Simulation summary

Ag2MgGeS4 (I-4)
functional: HSE06
net magnetic moment μ: 0.00 μB per atom

perovskite CaMoO3
functional: r2SCAN
volume: 11.8 Å^3/atom
experiment: volume 11.84 Å³/atom (diffraction)

SiSeS (P21/c)
functional: r2SCAN+D4
E_exf per unit area: 13.1 meV Å⁻²
exfoliation energy E_exf (dispersion term omitted): 3.45 meV Å⁻²

Zr54Os17(121) slab (Immm, orthorhombic)
functional: r2SCAN
specific surface energy: 1.97 J m-2

Sm2ErGa2(201) slab (P4/mbm, tetragonal)
functional: r2SCAN
specific surface energy: 1.16 J m-2

Sc4TiN5(001) slab (I4/mmm, tetragonal)
functional: r2SCAN
remark: on the first side of (001), N next to Sc, H to N
r2SCAN dissociative adsorption energy of NH3 (adjacent fragments): -0.17 eV

Sb3AsTe6 (Cm, monoclinic)
functional: HSE06
theoretical bandgap: 0.57 eV

Mo2NiSb (C2/m, monoclinic)
functional: r2SCAN
net magnetic moment μ: 0.00 μB per atom

Ga4GeSb2Te(211) slab (I-4, tetragonal)
functional: r2SCAN+rVV10
specific surface energy: 0.78 J m-2

Sr3Ga3Ge2NbO14 (P321, trigonal)
functional: r2SCAN
bulk modulus: 101 GPa

Sr2La2O5 (Cmcm, orthorhombic)
functional: the study of doping limits (r2SCAN, against HSE06's band edges)
p-type Fermi level limit above Ev: 1.56 eV
n-type pinning energy below the CBM: 0.17 eV
min(n-type doping limit below CBM, p-type doping limit above VBM): 0.17 eV

tongbaite (trichromium dicarbide), nonmagnetic calculation
functional: r2SCAN
E_form: 0.03 eV per atom
experiment: Cr3C2 (Pnma): formation enthalpy -85.1 kJ/mol (298 K)

B13C2(02-21) slab (R-3m, rhombohedral)
functional: r2SCAN
electron work function: 5.00 eV

La3Ni4Si4(114) slab (Immm, orthorhombic), nonmagnetic calculation
functional: r2SCAN
electron work function: 3.34 eV

Zn(BF4)F (C2/c, monoclinic)
functional: r2SCAN+U, scaled to measurement
r²SCAN+U emission energy Eem of Mn²⁺: 2.17 eV

BiInS3 (P21/m)
functional: r2SCAN
r2SCAN electronic dielectric constant: 8.98

Sr2Rh2Sb(20-1) slab (C2/c, monoclinic)
functional: r2SCAN
electron work function: 3.03 eV

MgNi3B2(10-10) slab (P6_422, hexagonal)
functional: r2SCAN
adsorption energy of intact H2S (r²SCAN): -1.19 eV

Sr3Mg2In9(112) slab (Immm, orthorhombic)
functional: r2SCAN
specific surface energy: 0.66 J m-2

Ag3Au3In (P6_3/m, hexagonal)
functional: r2SCAN
bulk modulus: 117 GPa

erbium vanadate (ErVO4) (I4_1/a, tetragonal), neutral vanadium vacancy defect, V-rich chemical potentials
functional: r2SCAN
energy of formation: 13.57 eV

CsNiAsO4 (R-3, rhombohedral)
functional: r2SCAN+U
G: 25 GPa
tensile modulus: 64 GPa

Zn2AlO2N (Cmc21)
functional: an optimally tuned hybrid (PBE-based)
optimally tuned αSR: 28.1 %
Wannier spread Ω of the orbital used for tuning: 1.35 Å²

Y2Ni12Si7 (P-6, hexagonal)
functional: RPBE
DFT-RPBE adsorption energy E_ads of H: -0.69 eV
adsorption energy of CH3 calculated with the RPBE functional: 0.28 eV
H adsorption energy minus CH3 adsorption energy (RPBE): -0.97 eV

BaCuSiTe3 (Pc)
functional: HSE06
theoretical bandgap: 2.15 eV
experiment: BaCuSiTe3 (monoclinic): band gap 1.65 eV

GdLu3S6 (P2_1/m, monoclinic)
functional: r2SCAN
elongation of the Wulff polyhedron: 1.1
equilibrium morphology flatness: 1.13
Wulff area fraction of the main facet family: 26 %
mean surface energy of the equilibrium morphology: 0.74 J m-2
formation energy E_f of 5 nm NPs: -2.199 eV per atom
equilibrium morphology sphericity: 0.90

C2ONSF(201) slab (Pca2_1, orthorhombic)
functional: r2SCAN+rVV10
specific surface energy: 0.15 J m-2

MnIr2 (Cm, monoclinic), neutral Mn vacancy defect
functional: r2SCAN
ΔM_tot per vacancy: 4.12 μB

Sc5GeAs2 (Pnma), no spin
functional: r2SCAN+rVV10
density ρ: 4.67 g/cm^3
cohesive energy per atom: 5.03 eV per atom
DOS at the Fermi level: 0.818 per eV per atom

Bi25FeO39 (P1)
functional: r2SCAN+U
G: 31 GPa
tensile modulus: 77 GPa

Mn2ZnC (P63/mmc)
functional: r2SCAN
net magnetic moment μ: 0.00 μB per atom

Zr3InN (Pm-3m, cubic)
functional: r2SCAN
volume: 18.3 Å^3/atom